DFT results

MnSn2 (manganese distannide) [I4/mcm] was studied in DFT-r2SCAN, where its maximum magnetic moment on an individual atom equals 3.58 Bohr magnetons, its magnetization equals 0.00 T, its absolute DOS spin polarization at E_F equals 0.00 % and its FM stabilisation energy against the most favourable competing order equals -77.6 meV per magnetic atom. Experiment gives it an ordered moment of 2.36 μB (CuAl2 (C16) type, for Mn, 77 K, neutron diffraction).
Within DFT-r2SCAN, ZnInVO4F2 [Pna2_1] is found to have a compression modulus of 83 GPa.
Within DFT-r2SCAN, NiCu3Zn2 [Pmmm] is found to have an atomic volume of 11.8 A^3/atom.
ScGa3S6 [P-31c] was studied in a learned potential, quasi-harmonic to first order, on a structure that the potential relaxed and DFT didn't, where its average linear thermal expansion coefficient at room temperature (machine-learning potential) equals 10.5 10⁻⁶/K, its mean α_L (ML potential, 300–1000 K) equals 11.3 10⁻⁶/K, its Grüneisen parameter γ at room temperature (MLIP) equals 0.36, its α_V K_T (300 K, ML potential) equals 0.47 MPa/K, its linear thermal expansion coefficient along the a axis at room temperature from a machine-learning potential equals 14.2 10⁻⁶/K and its coefficient of thermal expansion in the b direction at room temperature calculated with a machine learning interatomic potential equals 14.2 10⁻⁶/K.
Ti2Zn3Al3 [Pmmm] was studied in DFT-PBEsol, where its atomic volume equals 14.7 A^3/atom.
the CH2B3N3 (010) surface [Pmm2] was studied in r²SCAN+rVV10, where its specific surface energy equals 0.16 J/m².
Within DFT-HSE06, pseudowollastonite-type SrGeO3 [C2/c] is found to have a calculated band gap E_g of 5.29 eV. As measured, it has a band gap of 5.2 eV (optical transmission).
the Zr3ON (0001) surface [R-3] was studied in DFT-r2SCAN, where its work function equals 4.15 eV.
Within DFT-r2SCAN, YSc2Al9 [P-3m1] is found to have a magnetic moment per atom of 0.00 μB per atom.
Within r²SCAN+rVV10, Ga3Mo4Se10S [P3] is found to have a calculated direct gap E_g^dir of 1.55 eV.
Within r²SCAN+U, Mg3Ni3MnO8 [R-3m] is found to have a crystallographic density D_x of 4.92 g/cm^3 and a formation energy ΔE_cp relative to the most competing phases of 7 meV atom⁻¹.
Na3TaNb2O6 [P-6m2] was studied in DFT-r2SCAN, where its atomic volume equals 10.9 A^3/atom.
CaAl2Si2O8 [P-3c1] was studied in DFT-r2SCAN, where its crystallographic density D_x equals 2.77 g/cm^3, its formation energy ΔE_cp relative to the most competing phases equals 1 meV atom⁻¹ and its cohesive energy (E_coh) equals 6.43 eV per atom. In experiments on CaAl2Si2O8 (anorthite, P-1), the density is 2.765 g/cm³ (X-ray).
Within DFT-r2SCAN, the Sc2ZrNb2Sn2H8 (104) surface [P4/mmm] is found to have a specific surface energy of 1.04 J/m².
CsKIn2Sb8 [C2] was studied in r²SCAN+rVV10, where its formation energy per atom equals -0.27 eV per atom.
Within r²SCAN+rVV10, InSb2S4Cl [C2/m] is found to have a lowest zone-centre optical mode frequency of 36 1/cm, a highest zone-centre vibrational frequency including the LO shift of 344 1/cm and a mean polar phonon frequency of 106 1/cm.
ScSbO3 [R3m] was studied in r²SCAN+rVV10, where its crystallographic density D_x equals 4.90 g/cm^3 and its cohesive energy (E_coh) equals 5.72 eV per atom.
BiCu7O12 [Im-3] was studied in r²SCAN+U, where its magnetic moment per atom equals 0.00 μB per atom.
Within r²SCAN+rVV10, MgIn3SnP5 [P2_1] is found to have a crystallographic density D_x of 4.23 g/cm^3, a formation energy ΔE_cp relative to the most competing phases of 4 meV atom⁻¹ and a cohesive energy (E_coh) of 3.46 eV per atom.
Within rev-vdW-DF2, Sb5Te11 [R-3m] is found to have a formation energy per atom of -0.05 eV per atom.
Within DD-RSH-CAM with spin-orbit coupling, K4Tl8La4SeS11 [Pm] is found to have a calculated band gap E_g of 2.50 eV.
Within DFT-PBEsol, Li2CoZnH6 [Fm-3m] is found to have an atomic volume of 7.4 A^3/atom.
ordered Ga0.25Al0.75 [R-3m] (spin-orbit: if heavy) was studied in anisotropic Eliashberg theory in r²SCAN, where its T_c (anisotropic Eliashberg, r2SCAN, any SOC correction included) equals 2.1 K.
Within DFT-r2SCAN, delta′-LiAl3 [Pm-3m] is found to have a magnetic moment per atom of 0.00 μB per atom.